{"formula": "BaSr2Te2S", "sg": "C2/c", "xc": "MACE-MPA-0 (machine-learned potential)", "formation energy [eV per atom]": -1.9}
{"formula": "ScYO3", "sg": "Pmn2_1, #31", "xc": "mBEEF", "remark": "doubtful: it includes the strain energy of another functional's geometry", "formation energy [eV per atom]": -3.7}
{"formula": "Ba2V2Ni2As3P", "sg": "C2", "xc": "DFT-r2SCAN", "formation energy [eV per atom]": -0.9}
{"formula": "Cu5Mo", "sg": "R32, #155", "xc": "DFT-HSE06", "remark": "doubtful", "formation energy [eV per atom]": 0.3}
{"formula": "MgSc2Hf", "sg": "P4/mmm", "xc": "WC", "remark": "doubtful: it includes the strain energy of another functional's geometry", "formation energy [eV per atom]": 0.0}
{"formula": "PbNiTh", "sg": "F-43m, #216", "xc": "TM", "remark": "doubtful: it includes the strain energy of another functional's geometry", "formation energy [eV per atom]": -0.5}
{"formula": "Hf2Pt2InSb", "sg": "I-42d", "xc": "PET-OMat-S+D3(BJ) (machine-learned potential)", "formation energy [eV per atom]": -0.9}
{"formula": "orthorhombic Ba2SiO4", "sg": "Pnma, #62", "xc": "SCAN+rVV10", "remark": "doubtful: it includes the strain energy of another functional's geometry", "formation energy [eV per atom]": -3.4, "measured": "formation enthalpy = -2287.8 kJ/mol (298 K)"}
{"formula": "Mo3Zn2O8", "sg": "P6_3mc, #186", "xc": "DFT-r2SCAN", "remark": "doubtful: a label or description may not fit the structure that was computed", "formation energy [eV per atom]": -2.0}
{"formula": "Cu2Ni3Ir", "sg": "P-3m1, #164", "xc": "DFT-r2SCAN", "remark": "doubtful: it includes the strain energy of another functional's geometry", "formation energy [eV per atom]": 0.1}
{"formula": "In5As2Sb3", "sg": "R-3m, #166", "xc": "MACE-MPA-0 (machine-learned potential)", "formation energy [eV per atom]": 0.0}
{"formula": "CsBr3", "sg": "Pnma, #62", "xc": "r2SCAN+SOC", "remark": "doubtful: it includes the strain energy of another functional's geometry", "formation energy [eV per atom]": -1.2, "measured": "formation enthalpy = -432.6 kJ/mol (298.15 K, National Bureau of Standards evaluation of measurements)"}
{"formula": "Cu2GeSe3", "sg": "Cmc2_1, #36", "xc": "DFT-HSE06", "formation energy [eV per atom]": -0.4, "measured": "Cu2GeSe3 (Cc): formation enthalpy = -170 kJ/mol (at 298 K, by electromotive force measurements)"}
{"formula": "TiZr2Hf2Se10", "sg": "Cm, #8", "xc": "r2SCAN+D3(BJ)", "formation energy [eV per atom]": -1.5}
{"formula": "PdNaKS2", "sg": "Cmc2_1, #36", "xc": "DFT-r2SCAN", "formation energy [eV per atom]": -1.0}
{"formula": "Ca5Mg4Al", "sg": "P4/mmm", "xc": "PET-OMat-S (machine-learned potential)", "formation energy [eV per atom]": -0.1}